Computed values

cubic InNa2Pb (F-43m, cubic)
functional: r²SCAN
electronic DOS in a window of about ±0.2 eV centered on the Fermi energy: 0.602 states/eV per atom
Fermi velocity averaged over the Fermi surface: 6.338 10⁵ m/s

orthorhombic indium bismuthide (InBi) (Pmmn, orthorhombic), -3% biaxial strain in the (001) plane, other dimensions held
functional: PET-OMAD-S (machine-learned potential)
energy relative to the unstrained structure: 19.52 meV per atom
average in-plane stress (σxx + σyy)/2 (tensile > 0): -3.998 GPa

orthorhombic ordered TaAs0.5P0.5 (Imm2, orthorhombic), +1.5% uniaxial strain along [100]
functional: GGA-PBE
remark: doubtful
electronic DOS in a window of about ±0.2 eV centered on the Fermi energy: 0.137 states/eV per atom

trigonal MoNbTa (P3m1, trigonal), on the lattice of TaWMo
functional: PW91
electronic DOS in a window of about ±0.2 eV centered on the Fermi energy: 0.894 states/eV per atom
Fermi velocity averaged over the Fermi surface: 4.975 10⁵ m/s

tetragonal CsF6KW (P4/nmm, tetragonal)
functional: WC
ΔEf: -2.68 eV atom⁻¹

MoAg (R-3m)
functional: PW91
atomic volume: 16.6 A^3/atom

BC8 germanium, at 8 GPa
functional: CHGNet 0.3.0 (machine-learned potential)
atomic volume: 19.3 A^3/atom
experimental value: Ge (Fd-3m) at ambient pressure: volume 22.64 Å³/atom (298 K, diffraction)

hexagonal CdGeZn (P-6m2, hexagonal), at 8 GPa
functional: GGA-PBEsol
atomic volume: 16.9 A^3/atom

tetragonal ordered Si0.5Ge0.5O2 (I41md, tetragonal)
functional: LDA
atomic volume: 8.5 A^3/atom

orthorhombic SiTeZn3 (Pmmm, orthorhombic)
functional: PBE+SOC
electronic DOS in a window of about ±0.2 eV centered on the Fermi energy: 0.266 states/eV per atom

WGeSi (I4mm), +3% biaxial strain in the (001) plane
functional: GGA-PBE
atomic volume: 15.2 A^3/atom

layered α-lithium metaaluminate, +1.5% biaxial strain in the (0001) plane
functional: PBE+D4
atomic volume: 8.3 A^3/atom
experimental value: unstrained LiAlO2 (P41212): volume 10.43 Å³/atom (345 K, diffraction)

tetragonal Mg3SSe2 (I-4m2, tetragonal)
functional: r²SCAN
ΔEf: -1.53 eV atom⁻¹

Mg7ZnO8 (Cmmm), -0.75% uniaxial strain along [100]
functional: LDA
length of lattice vector a: 5.854 Å
lattice parameter b: 11.80 Å
c lattice constant: 4.178 Å
crystal density: 4.181 g/cm^3
nearest-neighbor distance averaged over all atoms: 2.072 Å
shortest O nearest-neighbour distance: 2.066 Å

orthorhombic IrSiTi (Pnma, orthorhombic)
functional: GGA-PBEsol
maximum distance from Si to its first-shell neighbors: 2.703 Å

thiospinel MnS4Sc2, +1.6% uniaxial strain along [001]
functional: r²SCAN
magnetic moment per atom: 0.71 μ_B/atom

cubic AsCuLi2 (Fm-3m, cubic)
functional: GGA-PBEsol
electronic DOS in a window of about ±0.2 eV centered on the Fermi energy: 0.292 states/eV per atom
Fermi velocity averaged over the Fermi surface: 6.015 10⁵ m/s

monoclinic O8TiV2W (P2/m, monoclinic), +3% uniaxial strain along [001], other dimensions held
functional: GGA-PBE
magnetic moment per atom: 0.28 μ_B/atom

trigonal Se4SnZr (P-3m1, trigonal)
functional: PBE+D3(BJ)
remark: doubtful: the gap is so narrow that the bands may be inverted
CBM effective mass: 0.43 mₑ

hexagonal GaInS3 (P63/mmc, hexagonal)
functional: GGA-PBEsol
ΔEf: -0.53 eV atom⁻¹

Sn2SSe, sheet, on the lattice of Pb2SSe
functional: GGA-PBE
lowest zone-center optical phonon frequency (negative if imaginary): 43.45 cm^-1

rhombohedral MnNbTaV3 (R3m, rhombohedral)
functional: PW91
electronic DOS in a window of about ±0.2 eV centered on the Fermi energy: 0.506 states/eV per atom

rhombohedral zinc germanium nitride (ZnGeN2) (R-3m, rhombohedral)
functional: PBE+D3
compression modulus: 199 GPa

orthorhombic FeIP (Pmn21, orthorhombic), -1% uniaxial strain along [010]
functional: revPBE
remark: without LO-TO splitting
highest phonon wavenumber at q = 0 (without LO–TO splitting): 384 cm^-1

hexagonal Cs2N2SeZn3 (P6/mmm, hexagonal)
functional: PBE+D3(BJ)
atomic volume: 29.3 A^3/atom

rock-salt lithium chloride
functional: revPBE
Poisson's ratio (Voigt–Reuss–Hill average): 0.241
aggregate compressional wave velocity VP: 5.097 km/s
transverse sound velocity vt of the polycrystalline aggregate: 2.976 km/s
Debye temperature ΘD from the average sound velocity: 375.2 K
experimental value: Poisson's ratio 0.248 (rock salt, 295 K, Hill average of measured single-crystal constants, ultrasonic pulse), longitudinal speed of sound 5.17 km/s (rock salt, 300 K, Hill average of single-crystal constants, ultrasonic pulse), transverse speed of sound 3.052 km/s (rock salt, 295 K, Hill average of single-crystal constants, ultrasonic pulse), Debye temperature 422 K

tetragonal C4HfMgOs2 (P4mm, tetragonal)
functional: PET-OMat-S (machine-learned potential)
lowest zone-center optical phonon frequency (negative if imaginary): 52.03 cm^-1

tetragonal O6Pb2SnZr (P4mm, tetragonal)
functional: mBJ
calculated electronic band gap: 3.38 eV

monoclinic CSi6Sn5 (Cm, monoclinic), -2.4% uniaxial strain along [100]
functional: GGA-PBE
atomic volume: 22.1 A^3/atom

hexagonal HfRe3VZr (P63mc, hexagonal), +1.5% biaxial strain in the (0001) plane
functional: GGA-PBE
(0001) out-of-plane strain: -1.520 %

orthorhombic Bi2CuNi5 (Amm2, orthorhombic)
functional: MACE-MPA-0 (machine-learned potential)
atomic volume: 14.6 A^3/atom

Si3CGe2 (P3m1), -1.5% biaxial strain in the (0001) plane
functional: GGA-PBE
electronic DOS in a window of about ±0.2 eV centered on the Fermi energy: 0.156 states/eV per atom